Calculated properties

Task: estimate the SevenNet-l3i5 (machine-learned potential) result for Ca2Au5Al2 in P4/mmm (+1% biaxial strain in the (100) plane).
Answer: volume 21.3 Å³ per atom

Q: What does r2SCAN+D3(BJ)-ATM give for monoclinic C<sub>4</sub>O<sub>2</sub>S<sub>4</sub> in P2<sub>1</sub>/c?
A: The volume is 16.9 Å³ per atom.
In the lab, it shows a volume of 17.27 Å³/atom (293 K, diffraction).

Q: What does r2SCAN meta-GGA give for rhombohedral Ba<sub>4</sub>HgPb<sub>2</sub> in R-3m?
A: The volume is 43.6 Å³ per atom.

Task: estimate the SOGGA result for hexagonal Al<sub>6</sub>Ga<sub>2</sub>Mn in P-62m (P-62m ordered phase, 0% dissimilar pairs).
Answer: volume 15.3 Å³ per atom

Task: estimate the HSE06 hybrid DFT result for Ti5Mo4Ir in P4/mmm.
Answer: volume 15.3 Å³ per atom

Task: estimate the r2SCAN meta-GGA result for La2Au3AlSn4 in P-4m2.
Answer: volume 24.5 Å³ per atom

Q: What does r2SCAN+D3(BJ) give for monoclinic Mo<sub>3</sub>S<sub>7</sub>TeZr in Pm?
A: The volume is 19.8 Å³ per atom.

Q: What does r2SCAN meta-GGA give for orthorhombic CoTa in Immm?
A: The volume is 14.2 Å³ per atom.

Q: What does DFT (PBEsol) give for Hg2TeS in P1 (+2.4% uniaxial strain along [100])?
A: The volume is 27.1 Å³ per atom.

Q: What does LAK give for TiTa2Mo in Fm-3m?
A: The volume is 17.8 Å³ per atom.

Task: estimate the r2SCAN meta-GGA result for orthorhombic Al<sub>2</sub>As<sub>3</sub>In<sub>2</sub>P in Cmm2 (biaxially strained by -1.5% in the (001) plane).
Answer: volume 24.4 Å³ per atom

Q: What does vdW-DF-C09 give for tetragonal Au<sub>6</sub>GaPd in I4/mmm?
A: The volume is 16.8 Å³ per atom.